First-principles data

formula  symmetry  system  experiment  method  remark  result
delafossite copper indium oxide  -  -  volume 13.60 Å³/atom (diffraction)  SevenNet-0 (machine-learned potential)  -  cell volume per atom 14.2 Å³/atom
omega-phase titanium  -  (11-20) surface, 6.8 Å film  Ti (P63/mmc): mean surface energy 1.7 J/m²  GGA-PBE  doubtful: it includes the strain energy of another functional's geometry  surface energy per unit area 2.28 J/m2
boron phosphide  P63/mmc  ultrathin sheet, 2 layers  -  HSE  doubtful: the k-points may have missed a band edge, or a crossing of bands  E_vac − E_VBM 5.53 eV
ZrTiNbN3  Imm2  (0 1 0) surface, 8.8 Å film  -  r²SCAN  -  electron work function 2.53 eV
Zr2CN  R-3m  (11-20) surface, 6.5 Å film  -  GGA-PBEsol  -  surface energy per unit area 3.23 J/m2
Hf2ZrCN2  P-3m1  (10-10) surface, 5.6 Å film  -  r2SCAN+rVV10  -  electron work function 3.99 eV
TiNbSi4  F222  -  -  GGA-PBE  doubtful: it includes the strain energy of another functional's geometry  heat of formation -0.56 eV per atom
InGaP2  Pmn21  (100) surface, 6.0 Å film  -  GGA-PBEsol  -  average nearest-neighbor distance ⟨d_NN⟩ 2.378 Å; film thickness measured between the outermost atomic centers 4.547 Å; smallest interatomic separation 2.303 Å
Ta2TiC3  Immm  (0 0 1) surface, 18.8 Å film  -  r²SCAN  -  electronic density of states near the Fermi level (within about 0.2 eV) 0.305 states/eV per atom
Pd2PtNi3Ge2Si  Pm  -  -  GGA-PBE  -  heat of formation -0.42 eV per atom
D022 VPd3  I4/mmm  (1 0 0) surface, 5.7 Å film  -  PBE+rVV10L  -  net magnetization 0.40 Bohr magnetons per atom
ZrWC2  P-6m2  -  -  r²SCAN  -  electronic density of states near the Fermi level (within about 0.2 eV) 0.572 states/eV per atom; ⟨v_F⟩ 3.119 10⁵ m/s
ordered Ta0.5Nb0.5C  P-6m2  (11-20) surface, 7.4 Å film  -  GGA-PBEsol  -  average nearest-neighbor distance ⟨d_NN⟩ 2.070 Å; film thickness measured between the outermost atomic centers 5.949 Å; smallest interatomic separation 2.016 Å
LiBi8InTe14  P2/m  -  -  DFT-LDA  -  heat of formation -0.28 eV per atom
wurtzite CdTe  P63mc  (11-20) surface, 7.0 Å film  CdTe (F-43m): ionisation energy 5.8 eV  PBE+D3(BJ)  -  E_vac − E_VBM 5.48 eV
CsKSnCl6  F-43m  (1 1 0) surface, 3.7 Å film  -  HSE06@PBE  -  theoretical E_g^dir 4.336 eV